[HSE06] (11-20) WMoCrC3 surface [#156], 4.3 Å thick film: electron work function = 4.45 eV
[WC] TiNb2Zn6 [#191]: calculated band gap = 0.00 eV
[r²SCAN+rVV10] CdSiPAs [#9]: calculated width of the largest electronic gap close to E_F = 1.390 eV, calculated highest occupied to lowest unoccupied eigenvalue gap = 1.390 eV
[r2SCAN] TaNb2VN4 [P-6m2], W substituting for V, 1 in 4: cell parameter a = 2.909 Å, lattice parameter c = 11.33 Å, average nearest-neighbor distance at the 6-coordinate dopant site = 2.134 Å, change in average atomic volume = 0.806 %
[PBEsol] Ba2Zn, (110)-oriented slab, film thickness ~12 Å: cell parameter a = 5.744 Å, cell length b = 14.62 Å, mean nearest-neighbor separation = 3.301 Å, thickness d from the bottommost to the topmost atom = 8.605 Å
[HSE06] Zr4N5, (100) film, about 11 Å thick, with C for the outermost N: DOS near E_F (about ±0.2 eV) = 0.122 states/eV per atom
[r²SCAN+D3(BJ)] Ta2Sn3Se10 [#2], neutral Ta monovacancy (VTa), supercell size: 30 atoms: DOS near E_F (about ±0.4 eV) = 0.275 states/eV per atom
[HSE06] skutterudite RhP3, Fe dopant on a Rh site (FeRh), 1/8 substitution: substitution energy = 2.08 eV
[PBEsol] MgCd5S6 [#146], Sb dopant on a S site (SbS) (site 4 of 4), 16.7% Sb-doped (remark: doubtful): total spin moment per cell = 0.425 Bohr magnetons, highest spin magnetic moment among all atomic sites = 0.126 Bohr magnetons
[PBEsol] Ga2Al3O8 [C2/m], (110) surface, 14.5 Å film: γ_surf = 1.79 J/m²
[r2SCAN] ZnAlAsSe [R3m], (11-20) surface, 4.0 Å film: γ_surf = 0.52 J/m²
[PBEsol] Fr2Se [#225]: directional harmonic mean hole mass ⟨1/m_h*⟩⁻¹ = 1.513 m_e, arithmetic mean of the Voigt and Reuss shear moduli = 5.38 GPa, Hill-averaged Young's modulus = 14.28 GPa, c11 = 23.73 GPa, c12 = 8.62 GPa
[BLYP] SnSi2Ge3 [#115], neutral Si monovacancy (VSi) (site 1 of 2), 24 atoms per supercell, pure elements as reference (remark: doubtful: it includes the strain energy of another functional's geometry): formation enthalpy = 1.95 eV
[PBEsol] A15 Ta3Sn: cell volume per atom = 18.2 Å^3/atom [experiment: volume = 18.36 Å³/atom (diffraction)]
[HLE16] ordered AlP0.5As0.5 [#122]: direction-averaged optical dielectric constant = 7.173, directionally averaged long-wavelength refractive index = 2.678, birefringence Δn (n_e − n_o) = 0.000
[GAM] (010) Mg6SSe5 surface [#12], 5.7 Å thick film: conduction band minimum below the vacuum level = 4.45 eV
[N12] Nb3Ru3GeSi2 [#189]: DOS near E_F (about ±0.4 eV) = 0.743 states/eV per atom
[r2SCAN] Ca5Cu2Cd [#69], La dopant on a Ca site (LaCa) (9-fold site), 1/20 substitution: DOS near E_F (about ±0.4 eV) = 0.717 states/eV per atom
[HSE06] CaScCuS2Te [#63], neutral Sc monovacancy (VSc), 36 atoms per supercell, pure elements as reference (remark: doubtful: it includes the strain energy of another functional's geometry): formation enthalpy = 6.21 eV
[PET-OMat-S (machine-learned potential)] Sr6PtBi2 [#189]: lowest q = 0 optical phonon frequency ν_opt (minus sign if imaginary) = 42.86 cm-1
[r²SCAN+D3(BJ)] Mg2TeCl2 [#166], Sb dopant on a Te site (SbTe), 1/7 substitution (remark: doubtful: the moment doesn't fit the electron count, so bands are partly filled on this k-mesh): total spin moment per cell = 0.556 Bohr magnetons, highest spin magnetic moment among all atomic sites = 0.139 Bohr magnetons
[SevenNet-0 (machine-learned potential)] SrCuGe [I41md], (110) surface, 4.6 Å film: γ_surf = 0.65 J/m²
[LDA] CdSiP2 chalcopyrite, Ti dopant on a Cd site (TiCd), 1/10 substitution: total spin moment per cell = 2 Bohr magnetons, highest spin magnetic moment among all atomic sites = 1.686 Bohr magnetons
[vdW-DF-cx] Pb2HfSnO6 [#146], Ga dopant on a Pb site (GaPb) (site 1 of 2), 1/6 substitution (remark: doubtful: it includes the strain energy of another functional's geometry): substitution energy = 1.41 eV